| compound | space group | system | functional | remark | result | experimental value |
|---|---|---|---|---|---|---|
| Ca2SrP2 | P-3m1, trigonal | - | rMGGAC | doubtful: the run may have ended in a false, metastable or unconverged electronic or spin state | calculated electronic band gap 2.20 eV | - |
| Zn4STe3 | Pmm2, orthorhombic | - | r2SCAN meta-GGA | - | static dielectric constant ε_0 10.5 | - |
| GaMnInF6 | P312, trigonal | under biaxial strain of -1.5% in the (0001) plane | HSE06 hybrid DFT | doubtful: two programs disagree under PBEsol | cell parameter along the c axis 6.071 Å; avg. NN distance r_NN 2.027 Å; d_min(F–first shell) 1.901 Å; (0001) out-of-plane strain 1.734 % | - |
| AlFeMnMo | P4mm, tetragonal | (100) biaxial strain, ε_∥ = +3.6%, ε_⊥ = 0 | MACE-MPA-0 (machine-learned potential) | - | softest optical mode frequency at q = 0 (negative if unstable) 121.0 cm⁻¹ | - |
| NbGaBa2O6 | Fm-3m, cubic | (111) biaxial strain, ε_∥ = +3%, ε_⊥ = 0 | optB88-vdW | - | calculated minimum direct band gap 2.929 eV | - |
| IrLaCa2Sr | P4/mmm, tetragonal | - | HISS | - | calculated electronic band gap 0.00 eV | - |
| AuRb3C4N4 | R3c, rhombohedral | - | HSE06 hybrid DFT | doubtful: the cell isn't fully relaxed | calculated electronic band gap 5.68 eV | - |
| Sn2AgZnSr | I-4m2, tetragonal | constrained to the SrMgAgSn2 lattice | DFT (PBEsol) | - | (ρλ)_c 30.43 10⁻¹⁶ Ω m² | - |
| SnSi7 | Cm | +1.6% biaxial strain in the (001) plane, other dimensions held | HSE06 hybrid DFT | - | calculated minimum direct band gap 1.107 eV; ΔE vs. the undeformed cell 7.217 meV/atom; half-trace of the in-plane stress tensor (compression negative) 3.225 GPa | - |
| Ga2CdZr | P4/mmm, tetragonal | - | PET-OMat-S (machine-learned potential) | - | Hill-averaged shear modulus G_H 44.28 GPa; Hill-averaged Young's modulus 113.9 GPa; elastic stiffness coefficient c11 136.9 GPa; elastic stiffness coefficient c12 75.12 GPa; elastic stiffness coefficient c13 53.11 GPa; elastic stiffness coefficient c33 163.9 GPa | - |
| Rb3WO3F3 | R3 | - | HSE06 hybrid DFT | - | calculated minimum direct band gap 6.164 eV | - |
| Pb2VI6 | C2/m, monoclinic | constrained to the VSn2I6 lattice | rVV10 | - | softest optical mode frequency at q = 0 (negative if unstable) 12.17 cm⁻¹ | - |
| TaTi3C2N2 | P4/mmm | - | GFN1-xTB (tight binding) | - | Hill-averaged shear modulus G_H 160.2 GPa; Hill-averaged Young's modulus 401.2 GPa; elastic stiffness coefficient c11 566.0 GPa; elastic stiffness coefficient c12 119.2 GPa; elastic stiffness coefficient c13 132.7 GPa; elastic stiffness coefficient c33 525.1 GPa | - |
| AlZr6Mg | P4/mmm, tetragonal | - | EAM (force field) | - | Hill-averaged shear modulus G_H 26.95 GPa; Hill-averaged Young's modulus 73.87 GPa; elastic stiffness coefficient c11 111.2 GPa; elastic stiffness coefficient c12 86.62 GPa; elastic stiffness coefficient c13 86.88 GPa; elastic stiffness coefficient c33 110.6 GPa | - |
| ScZrCoZn | P4mm | - | PET-OMat-S (machine-learned potential) | - | bulk elastic modulus 97 GPa | - |
| InPdTi | Cmcm, orthorhombic | - | r2SCAN meta-GGA | - | enthalpy of formation -0.49 eV/atom | - |
| AlB2-type YSi2 | - | - | r2SCAN meta-GGA | - | unit-cell parameter a 4.081 Å; cell parameter along the c axis 3.981 Å; density 4.195 g/cm³; avg. NN distance r_NN 2.599 Å; d_min(Y–first shell) 3.085 Å; maximum first-shell Y–neighbour separation r_max 3.085 Å | a = 3.85, c = 4.14 Å (diffraction), density 4.265 g/cm³ (hexagonal, X-ray) |
| Zn3Hg2S4Se | R3m, rhombohedral | - | HSE06 hybrid DFT | - | calculated minimum direct band gap 0.657 eV | - |
| SnOsNbLi | F-43m, cubic | - | HSE03 | - | average electron effective mass 0.39 m0 | - |
| PdZrGe2 | P4/nmm, tetragonal | - | LDA (VWN) | doubtful | DOS near E_F (about ±0.2 eV) 0.547 states/eV per atom | - |
| AlIn3S2Se4 | P1 | - | HSE06 hybrid DFT | doubtful: it includes the strain energy of another functional's geometry | mixing energy relative to Al2SSe2 and In2SSe2 in the Cc structure 1.581 meV/atom | - |
| Cd3S2Se | P31m, trigonal | - | HSE06 hybrid DFT | - | calculated electronic band gap 1.93 eV | - |
| Zn4PdY | R3m, rhombohedral | - | MACE-MPA-0 (machine-learned potential) | doubtful: the cell is unstable against strain in DFT | bulk elastic modulus 82 GPa | - |
| CsBrI2 | R-3m, rhombohedral | - | OFR2 | doubtful | hole effective mass (harmonic mean over directions) 1.575 m0 | - |